Calculated properties

Crystal, Space group, System, experimental value, Functional, Remark, Result
diantimony trisulfide, -, two-dimensional (2D) nanosheet, -, HSE06@PBE, -, calculated Eg 1.9 eV
Sc2O3, R-3c, -, "Sc2O3 (Ia-3): highest zone-centre phonon = 669 cm⁻¹ (powder, Raman)", DFT-PBE, without LO-TO splitting, top zone-centre optical mode 623 cm-1